1. niobium monocarbide in P63/mmc: HISS bulk modulus 346 GPa; vs lab value: NbC (Fm-3m): bulk modulus = 300 GPa (room-temperature experiment of Brown et al. 1966)
2. W2VS5Te in P3m1: r²SCAN+D3(BJ) bulk modulus 54 GPa
3. In6Al2O in Fm-3m: DFT-r2SCAN bulk modulus 45 GPa
4. CaPdAgSi2 in I-4m2: DFT-PBEsol bulk modulus 106 GPa
5. Rb5RhSO2 in P4/mmm: DFT-r2SCAN bulk modulus 24 GPa
6. Lu3SnC in Pm-3m: PET-OMat-S (machine-learned potential) bulk modulus 89 GPa
7. magnesium boron nitride in P4/mmm: SOGGA11 bulk modulus 116 GPa
8. Sr2LuFeO6 in Fm-3m: DFT-HSE06 bulk modulus 154 GPa
9. K2Sb2SSe3 in P1: SevenNet-l3i5 (machine-learned potential) bulk modulus 11 GPa
10. V8Hg in I4/mmm: PET-MAD-S 1.6 (machine-learned potential) bulk modulus 157 GPa
11. CaSF in C2/m: AM05 bulk modulus 53 GPa
12. Ag2CuSbS4 in I-42m: PET-MAD-S 1.6 (machine-learned potential) bulk modulus 60 GPa
13. MgIn2S3 in P-3m1, using the MgY2S3 cell parameters: PET-OMat-S (machine-learned potential) bulk modulus 75 GPa
14. Ti2TaNbNi2Ga10 in I4/mmm: SevenNet-l3i5 (machine-learned potential) bulk modulus 118 GPa
15. Co4Ga3Ge in R-3m, using the Co4Ga3Sn cell parameters: DFT-PBEsol bulk modulus 137 GPa
16. TiNbGe2Si2 in F222: DFT-PBEsol bulk modulus 156 GPa
17. SrPb2As2 in P-3m1: DFT-PBEsol bulk modulus 41 GPa
18. InGaAl5P7 in R3m: DFT-HSE06 bulk modulus 87 GPa
19. Ti4AlC2O in P-6m2, using the Ti4GaC2O cell parameters: DFT-PBEsol bulk modulus 192 GPa
20. PtSbSe in Pmn21: DFT-PBEsol bulk modulus 114 GPa
21. TaFe4Zn in F-43m: DFT-PBEsol bulk modulus 219 GPa
22. W4IrRhAl6 in P-3m1: PET-OMAD-S (machine-learned potential) bulk modulus 211 GPa
23. TiMo3 in Fm-3m: EAM (force field) bulk modulus 209 GPa
24. YTaS4 in P2/m: r²SCAN+D3(BJ) bulk modulus 36 GPa